When Ir4Sn3Pb5 [P-43m] is calculated with LDA, the volume is 23 Å³ per atom.

When SrAlGaB2O7 [R3] (-3% biaxial strain parallel to (0001)) is calculated with MACE-MPA-0 (machine-learned potential), the volume is 14 Å³ per atom.

We ran HSE06 on Hg2Cu3S5 [R3m] and found that its volume is 20 Å³ per atom.

When Sr2MnSnO6 [I4/m] (+2.4% biaxial strain parallel to (001)) is calculated with HSE06, the volume is 12 Å³ per atom.

When LaYZnAl [Imm2] is calculated with HSE06, the volume is 25 Å³ per atom.

When Mg2Hg3STe4 [R3m] is calculated with vdW-DF-cx, the volume is 32 Å³ per atom.

When Ba2Zn2SiGa [P-6m2] is calculated with PET-MAD-S 1.6 (machine-learned potential), the volume is 28 Å³ per atom.

We ran HSE06 on SrBe2P2 [I4/mmm] and found that its volume is 17 Å³ per atom.

We ran PBEsol on ScPd2Ag [P4/mmm] and found that its volume is 16 Å³ per atom.

We ran r²SCAN on MnP-type tungsten phosphide and found that its volume is 15 Å³ per atom. In experiments on it, the volume is 14.39 Å³/atom (diffraction).

We ran PBEsol on Na2NiO2 [R-3m] and found that its volume is 14 Å³ per atom. In experiments on Na2NiO2 (Cmc21), the volume is 11.84 Å³/atom (diffraction).

We ran r²SCAN on ZrIn2Ga [I4/mmm] (at 1.5 GPa) and found that its volume is 20 Å³ per atom.

We ran SCAN+rVV10 on Au2HgSiS3Te [Cm] (+0.75% biaxial strain in the (001) plane) and found that its volume is 24 Å³ per atom.

When Pt2Rh3Au4 [Fmm2] is calculated with BEEF-vdW, the volume is 17 Å³ per atom.

We ran PBEsol on Zn2Cd3S2Te3 [Imm2] and found that its volume is 28 Å³ per atom.

We ran rVV10 on MoVB4 [P6/mmm] and found that its volume is 8 Å³ per atom.

When CaRu2GeP [I4mm] is calculated with r²SCAN, the volume is 17 Å³ per atom.

When InGaSb2O8 [P-1] is calculated with LDA, the volume is 12 Å³ per atom.

We ran r²SCAN+rVV10 on VCr2 [Fd-3m] and found that its volume is 12 Å³ per atom.

We ran PBEsol on Pt3Pd3Ge2Si [Amm2] and found that its volume is 15 Å³ per atom.

When Rb3CdH5 [I4/mcm] is calculated with PBEsol, the volume is 21 Å³ per atom.

When BaCa3O4 [P63/mmc] is calculated with PET-OMat-S+D3(BJ) (machine-learned potential), the volume is 16 Å³ per atom.

When NaScTe2 [P-3m1] is calculated with LDA, the volume is 27 Å³ per atom.

When Pt2AuAl [P4/mmm] is calculated with MACE-MPA-0 (machine-learned potential), the volume is 16 Å³ per atom.